DFT results

When Pt2Cu3Al3 in No. 189 is calculated with SCAN+rVV10 (remark: doubtful: it includes the strain energy of another functional's geometry), the enthalpy of formation is -0.69 eV per atom.

When Cd4Zn2Se2Te3S in No. 1 (ε_biax = -1% in the (100) plane) is calculated with Stillinger-Weber (force field), the atomic volume is 27.9 Å³ per atom.

When GaAl3As2Sb2 in No. 156 (shear strain of +3.38% between the [0001] and [11-20] directions) is calculated with MS1 (remark: doubtful: the cell may not be fully relaxed), the E(ε) − E(0) is 2.855 meV atom⁻¹ and the shear stress is 0.962 GPa.

We ran rev-vdW-DF2 on Ti3Mo in No. 63 and found that its DOS near EF (about ±0.2 eV) is 1.416 states/eV per atom.

We ran PET-OMat-S (machine-learned potential) on V4W in I4/m and found that its atomic volume is 14.0 Å³ per atom.

When CsLiHgF6 in No. 149 is calculated with MS0, the enthalpy of formation is -1.76 eV per atom.

We ran GGA-PBEsol on SrMgAl in No. 129 and found that its enthalpy of formation is -0.14 eV per atom.

We ran HSE06+D3(BJ) on SiGe3S8 in P1 and found that its enthalpy of formation is -0.59 eV per atom.

We ran r²SCAN on In7N2P5 in No. 160 and found that its softest optical mode frequency at q = 0 (negative if unstable) is 30.34 1/cm.

When CdO in Fm-3m is calculated with DFT-LDA, the atomic volume is 12.6 Å³ per atom. Measurements on CdO (Fm-3m) find a volume of 12.94 Å³/atom (diffraction).

When Sr2ZrTiO6 in C2/m (-0.8% biaxial strain in the (001) plane) is calculated with GGA-PBEsol, the softest optical mode frequency at q = 0 (negative if unstable) is 69.37 1/cm, the mean electronic dielectric constant ε∞ is 5.362 and the directionally averaged long-wavelength refractive index is 2.316.

When Cs2Pd2CoS4 in No. 69 is calculated with r2SCAN+rVV10, the magnetic moment per atom is 0.11 μ_B/atom.

When InNi2Si2 in No. 139 is calculated with PET-OMat-S (machine-learned potential), the softest optical mode frequency at q = 0 (negative if unstable) is 67.76 1/cm.

We ran HSEsol on YPd2Sn in Fm-3m (at 5 GPa) and found that its softest optical mode frequency at q = 0 (negative if unstable) is 72.11 1/cm.

We ran GGA-PBEsol on SrGaH5 in F-43m and found that its calculated lowest direct bandgap is 2.730 eV.

We ran CAM-B3LYP on Cd3HgSe2Te2 in No. 156 and found that its calculated lowest direct bandgap is 2.849 eV.